Simulation summary

CO2 (P42/mnm), at 1 GPa | rVV10 | volume: 13 Å³ per atom; vs measured: CO2 (Pa-3) at ambient pressure: volume = 14.82 Å³/atom (150 K, diffraction)
SrAs2Se3S (No. 1), P1 order with 36% unlike pairs | LDA (remark: doubtful: it includes the strain energy of another functional's geometry) | energy relative to the P1 order with 54% unlike pairs: 17.42 meV/atom
Y6As5S (No. 12), +2% biaxial strain in the (001) plane | SevenNet-0 (machine-learned potential) | energy relative to the unstrained cell: 6.681 meV/atom | mean in-plane stress, positive in tension: 2.150 GPa
Pt2Pd2GeSi3 (No. 6) | MACE-MPA-0 (machine-learned potential) | volume: 15 Å³ per atom
Cs5AuO2Te (No. 123), -1.5% uniaxial strain along [001] | revTPSS | calculated smallest direct gap: 1.504 eV
Fe4Ni3 (No. 139), -2.4% uniaxial strain along [001] | r2SCAN | magnetic moment: 1.9 μB per atom
Ni, +1.5% biaxial strain in the (110) plane, other dimensions held | OFR2 | calculated band gap: 0.0 eV; vs measured: unstrained Ni (Fm-3m): band gap = 0 eV (a metal, no gap)
Mn4Fe3Pd (Fmmm) | vdW-DF | density of states within about 0.2 eV of the Fermi level: 1.432 states/eV per atom | spin polarisation near the Fermi level: 37.66 % | largest spin moment on one atom: 2.354 μB
ScCo2C (No. 180), at 2.5 GPa | PET-MAD-S 1.6 (machine-learned potential) | volume: 11 Å³ per atom
CdSe (No. 194), started as C2/m | HSE06+D3(BJ) | volume: 26 Å³ per atom; vs measured: CdSe (P63mc): volume = 28.05 Å³/atom (diffraction)
Pb4CdS2Se3 (No. 160) | PBEsol (remark: doubtful) | electron effective mass: 0.13 electron masses
MgTl2HfTe4 (No. 132) | PET-OMAD-S (machine-learned potential) | formation energy: -0.5 eV per atom